Calculations on TiSnS4 (space group P-3m1) (+1.2% biaxial strain in the (0001) plane) with PBE+D3(BJ) yield a cell volume per atom of 20.8 Å³ per atom. Calculations on rhombohedral B4C2Sn (space group R3m, #160) with r2SCAN+rVV10 yield a density of electronic states g(E) within roughly 0.2 eV on either side of the Fermi level of 0.151 states/eV per atom. With r²SCAN, we obtain for hexagonal WVS4 (space group P-6m2, #187) a magnetic moment per atom of 0.16 μ_B/atom. With SCAN, we obtain for orthorhombic ordered W0.5Mo0.5Ge0.75Si1.25 (space group Amm2, #38) (remark: doubtful: it includes the strain energy of another functional's geometry) an E_form of -0.23 eV atom⁻¹. Calculations on trigonal Cd3SeTe2 (space group P3m1, #156) (at 4.5 GPa) with LDA yield a minimum optical phonon frequency ω_min at the Γ point (imaginary modes negative) of 14.55 cm^-1. Calculations on cubic MgCu3O4 (space group P-43m, #215) with MACE-MPA-0 (machine-learned potential) yield a minimum optical phonon frequency ω_min at the Γ point (imaginary modes negative) of 101.8 cm^-1. Calculations on hexagonal Y3Ni13B2 (space group P6/mmm, #191) (+1% biaxial strain in the (0001) plane) with GGA-PBEsol yield a magnetic moment per atom of 0.06 μ_B/atom. Measurements on unstrained Y3Ni13B2 (phase not stated) find a saturation moment per atom of 0.0139 μB (5 K, in 5 T, weak ferromagnetism). With GGA-PBE, we obtain for orthorhombic SiPbN2F2 (space group Cmmm, #65) (at 2.5 GPa) a cell volume per atom of 13.0 Å³ per atom. Calculations on trigonal ordered Mg2Ge0.5Si0.5O4 (space group P3m1, #156) with GGA-PBEsol (remark: without LO-TO splitting) yield a highest Γ-point phonon frequency of 933 cm^-1. With PBE+D3(BJ), we obtain for I-gold(I) bromide (+1.5% biaxial strain in the (001) plane) a cell volume per atom of 28.7 Å³ per atom. In experiments on unstrained AuBr (I41/amd), the volume is 27.85 Å³/atom (diffraction). With r2SCAN+rVV10, we obtain for trigonal GST-147 a cell volume per atom of 31.7 Å³ per atom. Calculations on orthorhombic NbTi3Si2Ge2 (space group Pmmm, #47) (+1.5% uniaxial strain along [001], other dimensions held) with LDA yield a density of electronic states g(E) within roughly 0.2 eV on either side of the Fermi level of 0.625 states/eV per atom, an energy relative to the unstrained structure of 2.507 meV per atom and a uniaxial stress (tension positive) of 3.663 GPa. With MACE-MPA-0+D3(BJ) (machine-learned potential), we obtain for rhombohedral Na3AuO2 (space group R-3c, #167) an E_form of -1.16 eV atom⁻¹. Calculations on BaPbH6 (space group R-3m) with GGA-PBE yield a cell volume per atom of 14.1 Å³ per atom. With GGA-PBE, we obtain for CoAs (space group Pnma) (-1.5% biaxial strain in the (001) plane) a magnetic moment per atom of 0.14 μ_B/atom. With GGA-PBE, we obtain for TaSbO5 (space group I4mm) (remark: without LO-TO splitting) a highest Γ-point phonon frequency of 944 cm^-1. Calculations on cubic TaRuAgAl (space group F-43m, #216) with PET-OMAD-S (machine-learned potential) yield a Voigt–Reuss–Hill shear modulus of 22.19 GPa, an isotropic Young's modulus in the Voigt–Reuss–Hill (VRH) scheme of 64.06 GPa, an elastic tensor component C11 of 194.1 GPa, an elastic tensor component C12 of 186.9 GPa, an elastic tensor component C44 of 57.92 GPa and a VRH Poisson's ratio of 0.444. Calculations on orthorhombic ordered Cs0.75Rb0.25Cl (space group Cmmm, #65) (-1% uniaxial strain along [010]) with GGA-PBE yield a unit-cell edge length a of 8.314 Å, a b of 16.43 Å, a lattice constant c of 4.153 Å, a calculated density of 3.665 g/cm³, a mean nearest-neighbour distance of 3.549 Å and a d_min(Cl–first shell) of 3.529 Å. Calculations on monoclinic Si8C7Ge (space group Pm, #6) with PET-OMAD-S (machine-learned potential) yield an E_form of -0.05 eV atom⁻¹. With PET-OMat-S+D3(BJ) (machine-learned potential), we obtain for orthorhombic In2Ga4AlP7 (space group Imm2, #44) an E_form of -0.35 eV atom⁻¹. With GGA-PBEsol, we obtain for hexagonal MnCoSn (space group P63/mmc, #194) a magnetic moment per atom of 1.13 μ_B/atom. In the lab, it shows a saturation moment per atom of 0.7 μB (Ni2In type). Calculations on zinc-blende ZnO (-0.8% uniaxial strain along [111]) with HSE06@PBE yield a calculated direct band gap of 2.350 eV. Experimentally, unstrained ZnO (zinc blende, F-43m) has a band gap of 3.27 eV. With r²SCAN, we obtain for ScZnInO4 (space group R3m) (+2.25% biaxial strain in the (11-20) plane, other dimensions held) (remark: doubtful: two programs disagree under PBEsol) an energy relative to the unstrained structure of 12.48 meV per atom. Calculations on monoclinic AgInCuSn (space group Pm, #6) with GGA-PBEsol yield a density of electronic states g(E) within roughly 0.2 eV on either side of the Fermi level of 0.349 states/eV per atom. Calculations on tetragonal ordered Sn0.2Si0.3Ge0.5 (space group I-4m2, #119) with GFN1-xTB (tight binding) yield an elastic tensor component C44 of 35.75 GPa, a VRH Poisson's ratio of 0.311, a hardness (Vickers, empirical estimate) of 4.602 GPa, a speed of sound (longitudinal, polycrystalline) of 4.942 km s⁻¹, a S-wave velocity of the polycrystalline material of 2.587 km s⁻¹ and a θ_D from the mean sound velocity of 294.7 K. Calculations on CoPtPdNi (space group Pm) (-0.5% biaxial strain in the (001) plane) with PET-OMat-S (machine-learned potential) yield a cell volume per atom of 13.2 Å³ per atom. With PBE+D3(BJ), we obtain for monoclinic SnPtS4 (space group P2/m, #10) a CBM effective mass of 0.48 m₀. With GGA-PBEsol, we obtain for hexagonal iron telluride (+0.5% uniaxial strain along [0001]) a magnetic moment per atom of 0.74 μ_B/atom. With rev-vdW-DF2, we obtain for trigonal ordered GaTe0.5Se0.5 (space group P3m1, #156) a calculated bandgap of 0.24 eV. In experiments on GaTe0.5Se0.5 (alloy, monoclinic, C2/m), the band gap is 1.8 eV (nanostructure, photoluminescence). With r2SCAN+rVV10, we obtain for a 2D sheet of Sn2GeMgO4 (+1.6% uniaxial strain along a shortest lattice vector, other dimensions held) (remark: doubtful) an EA of 2.08 eV. Calculations on Zr5C2O3 (space group R-3m) (on the lattice of Zr5C2N3) with LDA yield a calculated bandgap of 0.00 eV. Calculations on trigonal Ba2SrTi3O9 (space group P3m1, #156) (+0.75% biaxial strain in the (001) plane) with GGA-PBE (remark: doubtful: the cells may differ in a second way, such as a distortion that only some of them made, so their differences needn't come from the stated change) yield a calculated bandgap of 2.47 eV.